DFT results

Compound; Symmetry; Method; Maximum fraction of atoms other than O and H dissolved or released as gas at pH 7 between −0.7 and 0.7 V [%]; Volume ratio of oxygen-containing solid products to the parent phase at its least stable potential between −0.7 and 0.7 V at pH 7; Largest thermodynamic driving force for aqueous decomposition at pH 7 over the −0.7 to 0.7 V potential window [eV atom⁻¹]
chalcopyrite CuInTe2; -; a Pourbaix diagram (r²SCAN, with tabulated energies of ions and oxides); 50; 0.6; 0.87
La2O2Se; P-3m1; a Pourbaix diagram (r²SCAN+rVV10, with tabulated energies of ions and oxides); 100; 0.0; 0.58
KAgHgTeSe; Cmc21; a Pourbaix diagram (r²SCAN+rVV10, with tabulated energies of ions and oxides); 60; 0.0; 0.46
LaCuOSe; P4/nmm; a Pourbaix diagram (r²SCAN+rVV10, with tabulated energies of ions and oxides); 67; 0.3; 0.36
Bi4Pt3Se3; P31m; a Pourbaix diagram (r²SCAN+rVV10, with tabulated energies of ions and oxides); 30; 0.0; 0.64